- MgGaSe2Br (P3m1): r2SCAN+rVV10 net spin moment 0.00 μB per atom
- MnTi (Pm-3m), transition: Curie: PBE linear response, Monte Carlo linear-response Curie temperature TC 419 K
- CaAl2O4 (P21/m): r²SCAN formation energy -3.33 eV/atom [experiment: CaAl2O4 (P21/c): formation enthalpy = -2327 kJ/mol (298 K)]
- B2O7Si2 (P-31m): r²SCAN density 3.27 g/cm³, energy relative to competing phases 240 meV atom⁻¹, atomisation energy per atom 6.35 eV/atom
- BaGa2Ir2 (I4/mmm): r²SCAN calculated energy band gap 0.00 eV
- Ir2MoNi4W (P4/mmm): r²SCAN modulus of rigidity (G) 116 GPa, Young's modulus of elasticity 308 GPa
- Cl7W2 (C2): r2SCAN+U+rVV10 net spin moment 0.56 μB per atom
- AsF8Sb (P2_1/m): HSE06 calculated minimum direct band gap 5.65 eV
- CrCs2FeS4 (Imm2): r²SCAN density 3.48 g/cm³, energy relative to competing phases 5 meV atom⁻¹, atomisation energy per atom 3.83 eV/atom
- AlF6LiRb2 (Fm-3m): r²SCAN net spin moment 0.00 μB per atom
- europium phosphate (EuPO4) (I4_1/amd): r2SCAN+rVV10 formation energy -3.03 eV/atom [experiment: EuPO4 (P21/c): formation enthalpy = -1870 kJ/mol, or -3.231 eV/atom (powder, 298 K, oxide melt solution calorimetry)]
- InSnTe (R-3m): r2SCAN+rVV10 formation energy -0.28 eV/atom
- Cs4Pb4Sn5 (I4mm): r²SCAN net spin moment 0.00 μB per atom
- LaSc2N3 (P-3m1): r²SCAN modulus of rigidity (G) 109 GPa, Young's modulus of elasticity 270 GPa
- CuLa2RbS6 (C2/m), gap: HSE06, wavelength: 589, thickness: 500: r2SCAN+rVV10 with independent particles and HSE06's gap, where absorption reaches 1 per μm (remark: by direct transitions alone, 0.18 eV above the indirect gap) photon energy at which the absorption coefficient reaches 1 μm⁻¹ 1.73 eV
- Ca3(SO4)2(TeO3) (P1): r²SCAN formation energy -2.22 eV/atom
- GaHfPt (P6_3/mmc): PBE formation energy -0.85 eV/atom
- CuF6K2 (I4/mmm): r²SCAN (remark: the magnetic order is undecided) largest atom-resolved magnetic moment 0.53 μB, magnetic polarization J 0.09 T, energy of the lowest non-ferromagnetic order relative to the ferromagnetic state 1 meV per magnetic atom
- N16Se3Si8W4 (Pc): r2SCAN+rVV10 compression modulus 77 GPa
- PdRhTe2I2 (C2/m): r2SCAN+rVV10 formation energy -0.37 eV/atom
- Be4Na2P2Si (I4/mmm): DD-RSH-CAM offset of the lowest direct gap above the band gap calculated with DD-RSH-CAM 0.00 eV
- LaBr (P-3m1): vdW-DF-cx (remark: the magnetic order is undecided) net spin moment 0.43 μB per atom
- Ni2Te2Y5 (Cmcm): PBE formation energy -0.83 eV/atom
- RbCuSb2Se4 (Cmcm): r2SCAN+rVV10 atomic volume 26.6 Å³ per atom